Simulation summary

At the PBEsol level, a neutral Y-on-Zn antisite in Y3ZnGa2 [P-3m1] (36-atom cell, from the pure elements) shows an E_form of 1.6 eV. According to HISS, Zn_{Ga} (site 3 of 3) in Y₂PdCu₃Ga₄ [C222] (1 in 12) has a DOS within ~0.4 eV of EF of 0.385 states/eV per atom. At the PBEsol level, Zr_{In} (site 2 of 2) in Gd₃InO₆ [R3̄] (1 in 4) shows a lattice parameter a of 9.618 Å, a lattice parameter c of 11.13 Å, a mean dopant–neighbour distance over the 6 closest atoms of 2.121 Å and a volumetric strain based on volume per atom of 0.243 %. According to evGW0@r²SCAN, InAl₃GaSb₅ [Cm] has an onset energy of strong light absorption (abs. coeff. 10/μm) of 2.467 eV, a power reflection coefficient at 589 nm of 35.43 %, a refractive index at 589 nm of 3.930, a refractive index at 193 nm of 0.999 and an extinction coefficient k at 193 nm of 2.564. According to r2SCAN, V_{Fe}⁰ (site 1 of 6) in Fe₁₄ZnGe [Cmmm] (32-atom cell) has an average outward breathing displacement of the defect's nearest neighbours of -0.113 Å and a maximum host-atom displacement of 0.141 Å. At the r2SCAN level, BaAg₂SiSe₂Te₂ [C2] shows a formation energy per atom of -0.8 eV atom⁻¹. At the EAM (force field) level, FePd₃Cu(100) surface [Cmcm] (3.9 Å film) shows a surface energy σ of 1.7 J m⁻². At the PET-OMat-S (machine-learned potential) level, Co₆Pd₂Ni [C2/m] shows a formation energy per atom of 0.0 eV atom⁻¹. According to HISS, the (010) surface of orthorhombic-I ZrO2 [Pbca] (10.0 Å film) has a calculated band gap of 5.9 eV. Measurements on bulk ZrO2 (phase not stated) find a band gap of 5.8 eV (indirect). According to r²SCAN+SOC, P_{Se} (site 6 of 6) in WMo₃Se₆Te₂ [Cm] (1 in 12) (remark: doubtful: it includes the strain energy of another functional's geometry) has a substitution energy of 1.2 eV. According to TASK, a nanosheet of ZrSe₂Cl₂ [C2/m] (1 layer) has an electron affinity χ of 4.0 eV. According to r2SCAN, Te substituting for Zr in BaZrO3 [I4/mcm] (1 in 8) has a calculated largest spacing between adjacent energy levels near the Fermi level of 1.912 eV and a calculated highest occupied to lowest unoccupied eigenvalue gap of 1.912 eV. In experiments on undoped BaZrO3 (Pm-3m), the band gap is 5.02 eV (powder, diffuse reflectance).